Computed values

The (11-20) facet of rhombohedral magnesium tin nitride (space group R3m) (film 5.1 angstroms in thickness) was studied in DFT (PBEsol), where its mean distance to the nearest neighbour equals 1.999 Å, its distance between the film's outermost nuclei equals 3.535 Å and its shortest distance between two atoms equals 1.946 Å.
The (110) surface of Li2GaPTe (space group P4/mmm) (5.0 Å film) was studied in r2SCAN+D3(BJ) (remark: doubtful: it includes the strain energy of another functional's geometry), where its surface energy equals 0.44 J/m2.
The (010) facet of monoclinic CdHgZn2S4 (space group Cm) (film 7.9 angstroms in thickness) was studied in r2SCAN meta-GGA, where its ionization energy equals 6.25 eV.
Within DFT (PBE), ScCdSn (space group P-62m) is found to have a volume of 23.9 Å³/atom.
The (110) facet of tetragonal ZrTiN2 (space group P4/mmm) (film 11.1 angstroms in thickness) was studied in DFT (PBE), where its surface energy equals 1.22 J/m2.
GeBi2Te4 (space group R-3m) was studied in DFT-LDA, where its calculated smallest direct gap equals 0.457 eV. Experimentally, GeBi2Te4 (R-3m) has a band gap of 0.18 eV.
Within PBE0@PBE, the (001) facet of PbCl2-type strontium difluoride (film 3.7 angstroms in thickness) is found to have an electron affinity of 1.00 eV.
The (100) surface of TiNiGeSi (space group Pmn21) (5.8 Å film) was studied in DFT (PBE), where its mean distance to the nearest neighbour equals 2.448 Å, its distance between the film's outermost nuclei equals 4.388 Å and its shortest distance between two atoms equals 2.313 Å.
The (110) facet of orthorhombic Co2Cu2Al (space group Imm2) (film 8.3 angstroms in thickness) was studied in r2SCAN meta-GGA, where its density of states within about 0.2 eV of the Fermi level equals 0.539 states/eV per atom, its spin polarisation near the Fermi level equals -41.50 % and its largest spin moment on one atom equals 1.865 μB.
A 2D sheet of 2H-WSSe (space group P63mc) (1L) was studied in rev-vdW-DF2, where its calculated smallest direct gap equals 1.816 eV. When WSSe (alloy, P63/mmc) is measured, the optical gap is 1.77 eV (1 layer, micro-photoluminescence peak).
The (11-20) facet of rhombohedral HgZnS2 (space group R3m) (film 4.0 angstroms in thickness) was studied in MACE-MPA-0 (machine-learned potential), where its surface energy equals 0.17 J/m2.
Within r2SCAN meta-GGA, monoclinic Zr2GeSiO8 (space group P2/m) is found to have a volume of 10.7 Å³/atom.
B-site Zn in w-boron nitride (space group P6_3mc) (1 in 24) was studied in DFT (PBEsol) (remark: doubtful), where its net spin moment of the cell equals 0.333 μB and its largest spin moment on one atom equals 0.053 μB.
orthorhombic IrRu2Fe6Ni3 (space group Cmmm) was studied in r2SCAN meta-GGA, where its net moment equals 1.93 μB/atom.
Within SCAN, triclinic Sb8SeSTe10 (space group P-1) is found to have a calculated band gap of 0.00 eV.
Within DFT (PBEsol), monoclinic HfTi2Nb3N6 (space group C2/m) is found to have an energy of formation of -1.54 eV/atom.
The Va_Mg^0 defect in orthorhombic MgZn3O4 (space group Amm2) (32-atom simulation cell) was studied in DFT (PBE), where its mean outward shift of the defect site's first shell of neighbours equals 0.261 Å and its largest shift of a host atom equals 0.355 Å.
The C_N defect in orthorhombic gallium mononitride (space group Cmc21) (25% C doping, -1.5% biaxial strain in the (11-20) plane) was studied in revTPSS, where its calculated widest gap near the Fermi level equals 1.651 eV and its calculated gap between filled and empty levels equals 0.000 eV. As measured, undoped GaN (wurtzite, P63mc) has a band gap of 3.42 eV (300 K).
monoclinic NbSeSBr2 (space group C2/m) was studied in r2SCAN meta-GGA, where its mean electron mass equals 1.34 m_e.
The S_N defect (next to 1 Al and 4 Sc) in trigonal ScAl2N3 (space group P-3m1) (sublattice concentration 1/18) was studied in DFT (PBE) (remark: doubtful: the moment doesn't fit the electron count, so bands are partly filled on this k-mesh), where its net spin moment of the cell equals 0.750 μB and its largest spin moment on one atom equals 0.052 μB.
A 2D sheet of α-gallium germanium telluride (1L) was studied in SevenNet-l3i5+D3(BJ) (machine-learned potential), where its cleavage energy equals 0.33 J/m2.
rhombohedral Hf2Zr2WC5 (space group R-3m) was studied in DFT (PBE), where its energy of formation equals -0.76 eV/atom.
Within DFT (PBEsol), monoclinic Mg3Cd2Be2ZnS8 (space group P2) is found to have an energy of mixing from Mg3Cd2Zn3S8 and Mg3Cd2Be3S8 in the Cmm2 structure of -7.172 meV/atom.
Within DFT (PBE), a slab cut parallel to the (10-10) plane of TaNb2N3 (film thickness ca. 7 Å, Miller–Bravais indices {11-20} in the hexagonal parent, C substitution at the outermost N positions) is found to have a work function of 4.17 eV.
The Cl_Se defect (site 2 of 3) in trigonal Ga4TeSe3 (space group P3m1) (sublattice concentration 1/12) was studied in PBE+D3(BJ) (remark: doubtful), where its substitution energy equals 0.55 eV.
A sheet of Cr3AlO4Cl4 (space group Amm2) (1 layer) was studied in DFT-LDA, where its largest spin moment on one atom equals 3.052 μB.
As substituting for Ge (site 2 of 7) in Ge7Si (space group R3m) (14.3% As) was studied in DFT (PBEsol), where its lattice constant a equals 4.074 Å, its lattice constant c equals 38.23 Å, its mean distance from the doped site to its 4 nearest neighbours equals 2.451 Å and its change in volume per atom equals 2.304 %.
The (11-20) surface of ScZnInO4 (space group R3m) (8.5 Å film) was studied in DFT (PBEsol), where its mean distance to the nearest neighbour equals 1.985 Å, its distance between the film's outermost nuclei equals 6.964 Å and its shortest distance between two atoms equals 1.877 Å.
Within r2SCAN meta-GGA, the (001) facet of monteponite (cadmium monoxide) (film 14.1 angstroms in thickness) is found to have a surface energy of 0.77 J/m2. Experiment gives CdO (Fm-3m) a mean surface energy of 0.5 J/m² (rough surface enthalpy from heat of dissolution of powder, heat of solution calorimetry).
Within r2SCAN+D4, the (110) surface of rutile MgF2 (space group P42/mnm) (9.8 Å film) is found to have an electron affinity of 2.36 eV.
cubic spinel trigermanium tetranitride was studied in DFT (PBEsol), where its mean electronic relative permittivity equals 6.861, its long-wavelength refractive index (mean over directions) equals 2.619 and its birefringence (extraordinary less ordinary index) equals 0.000. In experiments on Ge3N4 (Fd-3m), the refractive index is 2.4 (Brillouin scattering combined with laser ultrasonics).
The (0001) facet of beta-trisilicon tetranitride (space group P63/m) (film 4.4 angstroms in thickness) was studied in MS2, where its electron affinity equals 4.43 eV. In experiments on Si3N4 (amorphous), the electron affinity is 2.1 eV.